First-principles data

With PET-OMat-S (machine-learned potential), we obtain for rutile VO2 (+2% uniaxial strain along [100]) an average volume per atom of 10.4 A^3/atom. When unstrained VO2 (P42/mnm) is measured, the volume is 9.77 Å³/atom (diffraction).

Calculations on wurtzite BeS with HSE06@PBE yield a theoretical direct band gap of 6.265 eV.

Calculations on an ultrathin sheet of NbSe2 with DFT-LDA (remark: without LO-TO splitting) yield a maximum zone-center phonon frequency (no LO-TO splitting) of 298 cm^-1.

Calculations on K2BaSi4 (Ima2) (+1.6% uniaxial strain along [010]) with DFT (PBE) yield a total energy per atom referenced to zero strain of 0.508 meV per atom and a uniaxial stress (tension positive) of 0.327 GPa.

Calculations on Ag5CuBi2 (Pm) with PET-MAD-S 1.6 (machine-learned potential) yield an average volume per atom of 19.9 A^3/atom.

Calculations on Bi6GaIn5 (P-4m2) with DFT (PBEsol) yield an average volume per atom of 28.5 A^3/atom.

With DFT (PBE), we obtain for RbNiBr3 (P63/mmc) a magnetic moment per atom of 0.40 Bohr magnetons per atom.

With BLYP, we obtain for CoNi2B3 (Cmcm) an E_f of -0.19 eV atom⁻¹.

With PET-OMat-S (machine-learned potential), we obtain for SbAlNP (P3m1) (remark: without LO-TO splitting) a maximum zone-center phonon frequency (no LO-TO splitting) of 568 cm^-1.

Calculations on FeNiSn2 (P6/mmm) with DFT (r2SCAN) yield a magnetic moment per atom of 0.61 Bohr magnetons per atom.

With DFT (PBEsol), we obtain for AgKI2 (P-3m1) a theoretical band-gap energy of 2.15 eV.

Calculations on GeZr2O6 (C2) (+1% uniaxial strain along [001]) with DFT (PBE) yield a theoretical band-gap energy of 4.46 eV.

With DFT (PBEsol), we obtain for K2LaAlTe4 (C2/m) a theoretical direct band gap of 0.354 eV.

Calculations on GaAlCu2S4 (I-4) with DFT-LDA yield a directionally averaged hole effective mass (harmonic mean) of 0.450 mₑ.

Calculations on SnGeSb2Te5 (Cm) (+2% biaxial strain in the (010) plane, other dimensions held) with DFT-LDA yield a theoretical band-gap energy of 0.00 eV.

With PBE+D3, we obtain for Te-I (remark: without LO-TO splitting) a maximum zone-center phonon frequency (no LO-TO splitting) of 130 cm^-1. When it is measured, the highest zone-centre phonon is 142 cm⁻¹ (Raman).

Calculations on Nb3CrS6 (P6_322) (+1.5% biaxial strain in the (10-10) plane) with DFT (r2SCAN) yield a DOS near EF (about ±0.4 eV) of 0.166 states/eV per atom, a spin polarisation near the Fermi level of 76.00 % and a maximum atom-resolved spin moment of 2.740 μB.

Calculations on Mg3HgS3Se (Pm) with DFT (PBE) yield a directionally averaged hole effective mass (harmonic mean) of 0.438 mₑ.

Calculations on NbTaC2 (R-3m) with DFT-LDA yield an average volume per atom of 10.7 A^3/atom.

Calculations on BaPO3 (P21/c) with MACE-MPA-0 (machine-learned potential) yield a modulus of rigidity (Hill average) of 15.72 GPa, a Hill-averaged Young's modulus of 41.32 GPa, an isotropic Poisson ratio (VRH) of 0.314, an isotropic aggregate VP of 3.839 km s⁻¹, a shear sound speed (polycrystalline) of 1.999 km s⁻¹ and a θD^el of 252.9 K.

With r2SCAN+D3(BJ), we obtain for Sn2SSe3 (P3m1) an average volume per atom of 25.4 A^3/atom.

Calculations on ZrHfO4 (Pc) with DFT (PBE) yield a shortest bond length from Zr to its first coordination sphere of 2.035 Å and a longest Zr–neighbour distance in the first coordination sphere of 2.294 Å.

With SCAN, we obtain for SnZr2Ba3O9 (P4/mmm) (at 3 GPa) a theoretical direct band gap of 3.764 eV.

With MACE-MPA-0 (machine-learned potential), we obtain for ZnMg6S7 (I-4m2) a lowest zone-centre optic mode frequency (negative when imaginary) of 51.57 cm^-1.

Calculations on Mg2CdZn5Te8 (R3m) with LAK yield an effective mass of electrons of 0.13 mₑ.

With PET-OMAD-S (machine-learned potential), we obtain for MgCd7Se3Te5 (Cm) (remark: without LO-TO splitting) a maximum zone-center phonon frequency (no LO-TO splitting) of 241 cm^-1.

With CHGNet 0.3.0 (machine-learned potential), we obtain for CdMg3 (Pm-3m) (+1.6% uniaxial strain along [001]) an average volume per atom of 22.1 A^3/atom.

Calculations on tetragonal TiPbO3 (P4mm) with GW (G0W0 from LDA) yield a theoretical direct band gap of 4.045 eV.

With DFT (PBE), we obtain for MnCoAs2 (Pmn2_1) (at 12 GPa) an average volume per atom of 12.9 A^3/atom.

Calculations on NiO (R-3m) (+2.4% uniaxial strain along [0001]) with revPBE yield a magnetic moment per atom of 0.00 Bohr magnetons per atom.

With WC, we obtain for Fe3SSe2 (P-3m1) a DOS near EF (about ±0.4 eV) of 1.125 states/eV per atom, a spin polarisation near the Fermi level of -45.46 % and a maximum atom-resolved spin moment of 2.802 μB.

With SevenNet-l3i5 (machine-learned potential), we obtain for NbRuSr2O6 (P4/mmm) an elastic tensor component C44 of 52.03 GPa, an isotropic Poisson ratio (VRH) of 0.321, an isotropic aggregate VP of 6.592 km s⁻¹, a shear sound speed (polycrystalline) of 3.384 km s⁻¹ and a θD^el of 477.7 K.